At the HSE06 hybrid DFT level, W2GaC (P63/mmc, #194) (under 1.5 GPa pressure) (remark: without LO-TO splitting) shows a top optical phonon of 660 cm⁻¹.
According to SevenNet-l3i5 (machine-learned potential), Au3InSb2 (I4/mmm) (remark: without LO-TO splitting) has a top optical phonon of 118 cm⁻¹.
When unstrained GaTe (C2/m) is measured, the highest zone-centre phonon is 284 cm⁻¹ (Raman scattering). At the r2SCAN meta-GGA level, rock-salt GaTe (Fm-3m) (+4.5% shear strain between [001] and [110]) (remark: without LO-TO splitting) shows a top optical phonon of 80 cm⁻¹.
According to DFT (PBEsol), Sn2Si7C (R3m, #160) (+0.75% equibiaxial strain in (0001)) (remark: without LO-TO splitting) has a top optical phonon of 715 cm⁻¹.
At the r2SCAN meta-GGA level, La4Rh4PbSi3 (I4mm, #107) (remark: without LO-TO splitting) shows a top optical phonon of 315 cm⁻¹.
According to SevenNet-l3i5 (machine-learned potential), VGaFe2 (P4/mmm, #123) (remark: without LO-TO splitting) has a top optical phonon of 286 cm⁻¹.
At the r2SCAN meta-GGA level, VPt2Ni2 (C2/m, #12) (remark: without LO-TO splitting) shows a top optical phonon of 242 cm⁻¹.
At the HSE06 hybrid DFT level, orthorhombic WP (+2% equibiaxial strain in (010)) (remark: without LO-TO splitting) shows a top optical phonon of 415 cm⁻¹.